DFT results

| compound | space group | case | theory | remark | result | experimental value |
|---|---|---|---|---|---|---|
| TiSi₅C₆ | No. 156 | - | PET-OMat-S (machine-learned potential) | - | mean atomic volume 11.0 Å3/atom | - |
| TiW2NbC4 | Pmm2 | - | MACE-MPA-0 (machine-learned potential) | - | min. optical phonon freq. at Γ (imag. as negative) 51.87 cm⁻¹ | - |
| CaGeF6 | R-3m | - | RPA@r2SCAN | - | formation energy per atom -3.17 eV per atom | - |
| CsInRuH₆ | No. 149 | - | HSE | - | computed smallest direct gap 3.385 eV | - |
| Sn₅SSe₂Te₂ | No. 160 | - | GGA-PBEsol | - | mean atomic volume 27.5 Å3/atom | - |
| MnCo₂Ga₃ | No. 123 | -2.4% biaxial strain parallel to (110) | r²SCAN | - | net magnetic moment μ 0.42 Bohr magnetons per atom | - |
| Ti₂YS | No. 160 | lattice parameters set to Ti₂InS values | r²SCAN | - | min. optical phonon freq. at Γ (imag. as negative) 80.95 cm⁻¹ | - |
| MgZn₃Hg₂S₅Se | No. 8 | - | r²SCAN | - | mean atomic volume 22.5 Å3/atom | - |
| LiSr₂AuO₄ | No. 123 | - | SevenNet-0 (machine-learned potential) | - | second-order elastic constant C44 29.84 GPa; Poisson's ratio (Voigt–Reuss–Hill average) 0.279; aggregate compressional wave velocity V_P 4.725 km s⁻¹; transverse wave speed c_T in a polycrystalline solid 2.616 km s⁻¹; Debye temperature from elastic constants 356.4 K | - |
| MgMoN₂ | No. 194 | - | PET-MAD-S 1.6 (machine-learned potential) | - | mean atomic volume 9.6 Å3/atom | volume = 9.68 Å³/atom (298 K, diffraction) |
| FeAuF₆ | No. 148 | lattice parameters set to RuAuF₆ values | MACE-MPA-0 (machine-learned potential) | without LO-TO splitting | highest-frequency Γ mode without LO–TO splitting 564 cm⁻¹ | - |
| Na₈SeO₃ | No. 221 | - | LDA | - | mean atomic volume 16.0 Å3/atom | - |
| InAlS₃ | No. 160 | +2.25% biaxial strain parallel to (0001) | r2SCAN+D3(BJ) | - | mean atomic volume 22.3 Å3/atom | - |
| cubic SrCl₂ | - | under uniaxial strain of -1.6% in the [110] direction | rev-vdW-DF2 | - | min. optical phonon freq. at Γ (imag. as negative) 138.6 cm⁻¹ | - |
| Ti₂Au₂C | No. 166 | - | LDA | - | formation energy per atom -0.62 eV per atom | - |
| rock-salt GaN | Fm-3m | - | DSH | - | computed band gap 2.24 eV | GaN (wurtzite, P63mc): band gap = 3.42 eV (300 K) |
| ordered HgS₀.₄Se₀.₆ | No. 44 | - | r²SCAN | - | min. optical phonon freq. at Γ (imag. as negative) 15.04 cm⁻¹ | - |
| tetragonal CHN | - | under 4.5 GPa | vdW-DF-C09 | - | computed band gap 4.88 eV | - |
| TaVGa | No. 74 | +0.5% biaxial strain parallel to (100) | r²SCAN | - | computed band gap 0.00 eV | - |
| InAlPAs | P3m1 | +1.5% shear strain between [1-100] and [0001] | GGA-PBEsol | doubtful | relative permittivity ε_r (electronic contribution, averaged over directions) 10.35; n_avg (long-wavelength limit, mean over directions) 3.217 | - |
| Ti₃Ga | No. 223 | - | LDA | - | mean atomic volume 15.1 Å3/atom | Ti3Ga (P63/mmc): volume = 16.54 Å³/atom (diffraction) |
| LiAg2La3O6 | C2/m | - | r²SCAN | - | average distance from the La site to its 6 nearest neighbors 2.443 Å | - |
| hexagonal ErSi₂ | - | - | GGA-PBEsol | not the ground state | mean atomic volume 17.8 Å3/atom | - |
| ordered InP₀.₂Sb₀.₈ | No. 160 | +3% biaxial strain parallel to (0001) | HSE | doubtful: the gap is so narrow that the bands may be crossed or inverted | computed band gap 0.14 eV | - |
| Ti3NbCN3 | R3m | - | GFN1-xTB (tight binding) | - | mean atomic volume 8.8 Å3/atom | - |
| SrRu₂GeAs | No. 107 | +1% biaxial strain parallel to (001) | LDA | - | mean atomic volume 18.5 Å3/atom | - |
| SnCl₂ | No. 11 | - | GGA-PBEsol | - | relative permittivity ε_r (electronic contribution, averaged over directions) 4.674; n_avg (long-wavelength limit, mean over directions) 2.162 | - |
| CaScRh₂ | No. 123 | - | HSE | doubtful: it includes the strain energy of another functional's geometry | formation energy per atom -0.85 eV per atom | - |
| Y₄AsBiSb₂ | No. 65 | - | LDA | - | DOS within ~0.4 eV of E_F 0.180 states/eV per atom; ΔH_mix relative to Y₄AsSb₃ (Cmmm) and Y₄AsBi₃ (Cmmm) -6.729 meV/atom | - |
| ordered Ge₀.₆Si₀.₄ | No. 166 | - | r²SCAN | - | mean atomic volume 21.6 Å3/atom | - |
| In2Al5P7 | R3m | - | LDA | - | electron band mass 0.34 m₀ | - |
| Co₄N | No. 221 | - | rVV10 | - | DOS within ~0.2 eV of E_F 1.401 states/eV per atom; spin polarization near the Fermi level -80.98 %; largest local magnetic moment (spin contribution) 1.927 μ_B | Co4N (Pm-3m): ordered moment = 1.75 μB (film, for Co, 17 K, polarised neutron reflectivity at 0.5 T) |